Task: estimate the HSE06@PBE result for Ag2Na4SbAs (Amm2).
Answer: calculated band gap 1.14 eV

Task: estimate the PBE+D3(BJ) result for K2PbSiO4 (Pmmm).
Answer: calculated density 5.202 g cm⁻³, average nearest-neighbor distance ⟨d_NN⟩ 2.115 angstrom, unit cell dimension a 2.812 angstrom, b-axis length 4.360 angstrom, length of lattice vector c 9.827 angstrom and mean distance d_avg of the 4 nearest atoms from the K site 2.579 angstrom

Q: What does PBE give for AlCuO2 (R3m)?
A: The cell volume per atom is 11.5 Å³/atom.
Experimentally, AlCuO2 (R-3m) has a volume of 10.04 Å³/atom (diffraction).

Q: What does PBE give for cubic perovskite ZrBaO3 (biaxial ε_∥ = +4.5%, (001) plane)?
A: The strain energy is 53.16 meV/atom and the mean in-plane stress σ_∥ (positive = tensile) is 11.54 GPa.

Task: estimate the PBEsol result for Al2CoRu (P4/mmm) (under an applied pressure of 3 GPa).
Answer: lowest zone-centre optic mode frequency (negative when imaginary) 188.2 cm^-1

Q: What does PBEsol give for NiPtRhRu (Pmmm)?
A: The calculated density is 14.44 g cm⁻³, the average nearest-neighbor distance ⟨d_NN⟩ is 2.638 angstrom, the unit cell dimension a is 3.727 angstrom, the b-axis length is 3.735 angstrom, the length of lattice vector c is 3.781 angstrom and the mean distance d_avg of the 12 nearest atoms from the Rh site is 2.650 angstrom.

Q: What does PBEsol give for a nanosheet of SnGeO2?
A: The average nearest-neighbor distance ⟨d_NN⟩ is 1.988 angstrom, the height difference Δz between the highest and lowest atoms is 2.407 angstrom, the unit cell dimension a is 3.126 angstrom, the b-axis length is 4.457 angstrom and the average O-site bond length (first coordination sphere) is 2.222 angstrom.

Task: estimate the SevenNet-0 (machine-learned potential) result for SrPbGe2O6 (P4/mmm).
Answer: ΔE_f -1.79 eV/atom

Q: What does PBE give for NbCo3Li2O8 (R-3m) (uniaxially strained by -2% along [1-100])?
A: The calculated minimum direct energy gap is 0.816 eV.

Task: estimate the LDA result for CaMn2SbBi (P3m1) (under uniaxial strain of +1.6% in the [11-20] direction, other dimensions fixed).
Answer: maximum spin magnetic moment on a single atom 3.322 μB

Q: What does optB88-vdW give for Li3AsO4 (Pmn2_1) (uniaxially strained by +1.2% along [001])?
A: The hole conductivity effective mass (directional harmonic mean) is 2.948 m_0.

Q: What does WC give for PtCo (P6_3/mmc) (ferromagnetic (0001) sheets with alternating magnetization)?
A: The density of states N(E) averaged over approximately E_F ± 0.4 eV is 1.515 states/eV per atom and the maximum spin magnetic moment on a single atom is 1.774 μB.
When PtCo (P4/mmm) is measured, the ordered moment is 1.7 μB (for Co, on a powder).